According to GGA-PBE, ordered In0.25Al0.75As (space group P-4m2) has a frequency of the lowest Γ-point optical mode (negative values denote imaginary frequencies) of 56.78 cm⁻¹. At the DFT-LDA level, ordered Cd0.5Hg0.5Te (space group P4/mmm) (ε_[001] = -0.75%, uniaxial) shows an a-axis lattice constant of 4.217 Å, a cell length c of 5.906 Å, a D_calc of 8.983 g cm⁻³, an average nearest-neighbor distance ⟨dNN⟩ of 2.953 Å, a distance from cadmium to the closest atom in its first coordination shell of 2.953 Å and a longest center-to-vertex distance in the Cd coordination polyhedron of 2.982 Å. At the GGA-PBE level, Ti2CN (space group P4/mmm) shows a density of electronic states g(E) within roughly 0.2 eV on either side of the Fermi level of 0.321 states/eV per atom and an avg. Fermi velocity vF of 5.928 10⁵ m/s. At the rev-vdW-DF2 level, PbGeO2 (space group Cm) shows an electron band mass of 0.48 m_e. According to MACE-MPA-0 (machine-learned potential), BAlSb2 (space group R3m) (-1% (0001) biaxial strain) has a strain energy of 1.180 meV per atom and an avg. in-plane stress (+ = tension) of -0.782 GPa. According to GGA-PBE, Sn3La5 (space group P63/mcm) has a cell volume per atom of 34.5 A^3/atom. At the r²SCAN level, an atomically thin sheet of Ge2MoCrTe6 shows an E_vac − E_CBM of 4.76 eV. At the PET-OMat-S (machine-learned potential) level, Al2RuRh (space group P4/mmm) shows an arithmetic mean of the Voigt and Reuss shear moduli of 110.8 GPa, an E_Hill of 279.3 GPa, an elastic stiffness c11 of 343.5 GPa, an elastic stiffness c12 of 115.6 GPa, an elastic stiffness c13 of 126.8 GPa and an elastic stiffness c33 of 327.0 GPa. At the LAK level, Co2ZnMgF10 (space group C2) shows a theoretical bandgap of 1.42 eV. According to PW91, an atomically thin sheet of ZrVS2Se2 has a density of electronic states g(E) within roughly 0.2 eV on either side of the Fermi level of 0.517 states/eV per atom, a spin polarisation in the vicinity of the Fermi level of 85.06 % and a largest on-site spin moment of 1.330 μB. In experiments on unstrained BeF2 (P3121), the volume is 11.21 Å³/atom (100 K, diffraction). According to GGA-PBEsol, α-quartz BeF2 (space group P3121) (+0.75% biaxial strain in the (0001) plane) has a cell volume per atom of 11.4 A^3/atom. At the DFT-LDA level, NbHf2IrO8 (space group Cmm2) (+2.4% uniaxial deformation along [100], cell otherwise fixed) shows a hole effective mass mh* harmonically averaged over directions of 1.452 m_e, a strain energy of 9.570 meV per atom and a uniaxial tensile stress (negative in compression) of 11.11 GPa. At the Stillinger-Weber (force field) level, an atomically thin sheet of MoSSe (-2% in-plane biaxial strain) (remark: without LO-TO splitting) shows a highest optical phonon frequency at Γ of 480 cm⁻¹. According to DFT-LDA, PZT 50/50 (space group P4mm) (remark: doubtful: it includes the strain energy of another functional's geometry) has an energy relative to the Amm2 phase of -10.93 meV per atom. At the GGA-PBE level, rock-salt germanium carbide (space group Fm-3m) shows a cell volume per atom of 10.8 A^3/atom. According to rev-vdW-DF2, ordered W0.5Mo0.5Se2 (space group P-6m2) (+1% (0001) biaxial strain) has an a-axis lattice constant of 3.335 Å, a cell length c of 13.00 Å, a D_calc of 7.900 g cm⁻³, an average nearest-neighbor distance ⟨dNN⟩ of 2.549 Å, a distance from molybdenum to the closest atom in its first coordination shell of 2.546 Å and a longest center-to-vertex distance in the Mo coordination polyhedron of 2.546 Å.